Computed values

TiPdCuIn [F-43m] / DFT (LDA) / density of states within about 0.2 eV of the Fermi energy 0.483 states/eV per atom / mean Fermi velocity ⟨v_F⟩ 3.319 10⁵ m/s
CuPtCoTi [Pmmm], at 6 GPa / DFT-PBEsol / density of states within about 0.2 eV of the Fermi energy 0.243 states/eV per atom / mean Fermi velocity ⟨v_F⟩ 3.447 10⁵ m/s
NiIrSi₄ [R3̄m], -0.8% uniaxial strain along [0001] / LAK / density of states within about 0.2 eV of the Fermi energy 0.177 states/eV per atom
CuCo₂Mg₂O₅ [Amm2] / DFT (r2SCAN) (remark: doubtful: the average over energy may be far from the value at the Fermi level itself, and can even change the other way) / density of states within about 0.2 eV of the Fermi energy 0.313 states/eV per atom
half-Heusler CuMgSb [F4̄3m], +3% biaxial strain in the (001) plane, other dimensions held / PBEsol+D3(BJ) / density of states within about 0.2 eV of the Fermi energy 0.145 states/eV per atom / strain-induced change in total energy 16.61 meV per atom
antiperovskite Co₄N / DFT-PBEsol / density of states within about 0.2 eV of the Fermi energy 1.329 states/eV per atom / degree of spin polarisation around E_F -79.61 % / largest atomic spin magnetic moment 1.914 Bohr magnetons; vs measured: Co4N (Pm-3m): ordered moment 1.43 μB (film, for Co, 300 K, XMCD)
BaZnBi2 [I4/mmm] / DFT-PBEsol / density of states within about 0.2 eV of the Fermi energy 0.189 states/eV per atom
Al₅Cu₄Ir [C2/m] / DFT (LDA) / density of states within about 0.2 eV of the Fermi energy 0.277 states/eV per atom
TiAu6Zn [P4/mmm] / DFT-PBEsol / density of states within about 0.2 eV of the Fermi energy 0.892 states/eV per atom / largest atomic spin magnetic moment 0.000 Bohr magnetons
ordered GaAsSe₁.₅Te₁.₅ [P2/m], -1% uniaxial strain along [010] / r²SCAN+SOC / density of states within about 0.2 eV of the Fermi energy 0.378 states/eV per atom
Ti2Si [I4/mcm] / v2-sregTM / density of states within about 0.2 eV of the Fermi energy 0.486 states/eV per atom
W₄Ta₅ [P3̄m1], on the lattice of Cr5W4 / DFT-PBEsol / density of states within about 0.2 eV of the Fermi energy 0.444 states/eV per atom